LiAuAl2Se4 [I-42m]
functional: r2SCAN
E_f: -0.90 eV atom⁻¹

ScCuS2 [R-3m]
functional: GLLB-SC
harmonic average of the effective mass of holes over crystal directions: 0.554 m₀

ZnScAlSe2Te2 [C2]
functional: PBEsol
E_f: -0.73 eV atom⁻¹

C4Br6 [R-3m], under an applied pressure of 4.5 GPa
functional: r2SCANh
calculated lowest direct band-gap energy E_dir: 3.375 eV

WMnAs [P4/nmm]
functional: HSE06
remark: not the ground state
net magnetization: 1.20 μB per atom

Na2MgSiS4 [I-42m]
functional: TASK
electron effective mass m*: 0.67 m₀

ordered Mg0.4Cd0.6S0.6Te0.4 [R3m]
functional: PET-OMAD-S (machine-learned potential)
remark: without LO-TO splitting
ω_max(Γ): 357 cm-1

Zr5Cu2Zn [I4/mmm]
functional: PET-OMat-S (machine-learned potential)
volume: 19.0 Å³ per atom

Ni2CuGa [P4/mmm]
functional: HSE06
remark: doubtful
average v_F: 6.338 10⁵ m/s

NbNiSi3 [Cmmm]
functional: HSE06
E_f: -0.31 eV atom⁻¹

SrFeCr2O8 [P-3m1]
functional: LDA
net magnetization: 0.33 μB per atom

Y2Pt3PdSn2 [P3m1]
functional: PET-OMAD-S (machine-learned potential)
bulk modulus B: 130 GPa

CsKMoBr6 [F-43m], in the CsKUBr6 lattice
functional: PBEsol+SOC
net magnetization: 0.22 μB per atom

W2MoPt [R-3m]
functional: EAM (force field)
remark: without LO-TO splitting
ω_max(Γ): 182 cm-1

Ba6NiZn [P-31c]
functional: r2SCAN
volume: 51.9 Å³ per atom

D022 TaPd3 [I4/mmm]
functional: r2SCAN
E_f: -0.49 eV atom⁻¹
lab value: formation enthalpy = -144.4 kJ/mol (direct synthesis calorimetry at 1473 K)

Ti2MoSe2Te4 [P3m1]
functional: rVV10
theoretical density: 6.037 g/cm³
average nearest-neighbour interatomic distance: 2.730 angstrom
lattice parameter a: 3.637 angstrom
c lattice constant: 20.65 angstrom
average distance from the Ti site to its 6 nearest neighbors: 2.711 angstrom

Ni4B [R-3m]
functional: LDA
highest spin magnetic moment among all atomic sites: 0.213 μ_B

Ba3W2O9 [R-3m], under an applied pressure of 1.5 GPa
functional: PBEsol
volume: 13.8 Å³ per atom
lab value: Ba3W2O9 (R-3c) at ambient pressure: volume = 14.80 Å³/atom (diffraction)

magnesium boronitride [P4/mmm]
functional: HSE06
lattice parameter a: 3.076 angstrom
c lattice constant: 7.859 angstrom
theoretical density: 2.808 g/cm³
average nearest-neighbour interatomic distance: 1.747 angstrom
shortest N nearest-neighbour distance: 1.338 angstrom
largest N–ligand distance in the first coordination shell: 2.175 angstrom
lab value: Mg3BN3 (tetragonal, high-pressure phase): density = 2.8 g/cm³ (calculated from lattice parameters)

La2Ni4CoSi3 [P-4m2], sheared by +3.6% between the [100] and [001] axes
functional: r2SCAN
DOS near E_F (about ±0.2 eV): 0.727 states/eV per atom
spin polarization near the Fermi level: -15.89 %
highest spin magnetic moment among all atomic sites: 1.941 μ_B
strain-induced change in total energy: 4.680 meV atom⁻¹
σ_shear: 2.584 GPa

CoAu2SnIn [P3m1]
functional: PBEsol
E_f: -0.03 eV atom⁻¹

LaIrCoO6 [P312], under an applied pressure of 8 GPa
functional: PBEsol
dilatation ΔV/V: -4.898 %

Co3N [P6322], +1.6% biaxial strain in the (10-10) plane
functional: HSEsol
calculated band gap E_g: 0.00 eV